crystal & symmetry & system & method & volume [Å³ per atom] & experiment \\
\hline
titanium niobium oxide TiNbO$_{4}$ & Imm2, No. 44 & - & GGA-PBE & 18.5 & - \\
Fe$_{6}$CoPt intermetallic & P4/mmm, No. 123 & - & GGA-PBEsol & 11.8 & - \\
hafnium zinc lead carbide Hf$_{4}$ZnPbC$_{2}$ & P$\bar{6}$m2, No. 187 & - & MACE-MPA-0 (machine-learned potential) & 17.2 & - \\
hafnium molybdenum nitride HfMo$_{3}$N$_{4}$ & C2/m, No. 12 & +1.2% uniaxial strain parallel to [100] & GGA-PBEsol & 10.3 & - \\
zinc silicon nitride & R3m, No. 160 & biaxially strained by +2.4% in the (0001) plane & DFT-LDA & 10.6 & - \\
InAlPSb & P3m1 & -1% biaxial strain in the (11-20) plane & PET-MAD-S 1.6 (machine-learned potential) & 26.9 & - \\
WTaIrPt & Pmm2 & at 12 GPa & GGA-PBE & 15.2 & - \\
MoHfP2 & P-3m1 & +1.2% uniaxial strain along [11-20] & GGA-PBE & 16.2 & - \\
beta-LiPb & Pm-3m & - & PET-OMat-S (machine-learned potential) & 22.7 & volume 21.84 Å³/atom (diffraction) \\
Ge$_{9}$Si$_{5}$ & R3m, No. 160 & - & Tersoff (force field) & 21.7 & - \\
ordered WSe$_{0.5}$Te$_{1.5}$ & P3m1, No. 156 & - & DFT-LDA & 22.7 & - \\
AlBAs$_{2}$ & R3m, No. 160 & - & PET-MAD-S 1.6 (machine-learned potential) & 18.2 & - \\
Nb$_{3}$W$_{2}$Mo intermetallic & P3m1, No. 156 & - & GGA-PBE & 16.9 & - \\
WSiC$_{2}$ & P6$_{3}$mc, No. 186 & - & GGA-PBE & 11.8 & - \\
TaNbMo$_{2}$Co$_{12}$ intermetallic & P$\bar{6}$m2, No. 187 & biaxially strained by -0.5% in the (0001) plane & GGA-PBE & 11.7 & - \\
WO3 & Cmcm & -1% uniaxial strain along [100] & GGA-PBE & 14.3 & unstrained WO3 (P21/c): volume 13.24 Å³/atom (diffraction) \\
Cu3Ni & I4/mmm & - & DFT-LDA & 10.8 & - \\
hafnium germanate & P$\bar{4}$m2, No. 115 & - & SCAN & 10.4 & HfGeO4 (I41/a): volume 10.34 Å³/atom (diffraction) \\
Ta3NbC4 & P2/c & - & GGA-PBEsol & 11.0 & - \\
GaAl4Sb5 & R3m & - & GGA-PBE & 30.4 & - \\
CoWP & Pnma & - & GGA-PBE & 12.2 & - \\
HfNb3Si3Ge & Pm & - & MACE-MPA-0 (machine-learned potential) & 16.1 & - \\
yttrium monoaluminate & R32, No. 155 & external pressure of 2 GPa & MACE-MPA-0 (machine-learned potential) & 11.6 & YAlO3 (P63/mmc) at ambient pressure: volume 12.34 Å³/atom (diffraction) \\
lithium magnesium zirconium oxide Li$_{2}$MgZrO$_{4}$ & I$\bar{4}$m2, No. 119 & - & rigid-ion Morse (force field) & 9.9 & - \\